DFT results

In experiments on AlP (F-43m), the formation enthalpy is -39.8 kcal/mol (298 K). zinc blende AlP was studied in PBEsol, where its ΔEf equals -0.58 eV per atom. Within r2SCAN, Se substituting for C (site 1 of 2) in Ta6C2N (space group P312) (1 in 6) is found to have a density of states N(E) averaged over approximately EF ± 0.4 eV of 0.332 states/eV per atom. Within r2SCAN, a 2D sheet of rhombohedral CdGeSe2 (space group No. 160) (layer number N = 1) (remark: doubtful) is found to have a conduction band minimum below the vacuum level of 5.80 eV. rhombohedral NaYS2 (space group No. 166) was studied in r2SCAN, where its ΔEf equals -2.17 eV per atom. monoclinic TiSn3S4Te2Se2 (space group No. 12) was studied in WC, where its density of states N(E) averaged over approximately EF ± 0.4 eV equals 0.372 states/eV per atom. A neutral Al vacancy (site 1 of 4) in GaAl2N3 (space group P3m1) (48-atom cell) was studied in PBE (remark: doubtful: the moment doesn't fit the electron count, so bands are partly filled on this k-mesh), where its total spin magnetic moment of the cell equals 1.875 μB and its largest local magnetic moment (spin contribution) equals 0.397 μB. In the lab, LuN (Fm-3m) shows a smallest direct gap of 1.55 eV (optical absorption edge). Within TPSS, B1 LuN (remark: doubtful: the gap is so narrow that the bands may be crossed or inverted) is found to have a calculated minimum direct energy gap of 0.695 eV. Within HSE06, monoclinic Cs3KAg2SbBi (space group No. 6) (remark: doubtful: it includes the strain energy of another functional's geometry) is found to have a ΔE_mix vs. Amm2 K4Ag2SbBi and Amm2 Cs4Ag2SbBi of 6.683 meV/atom.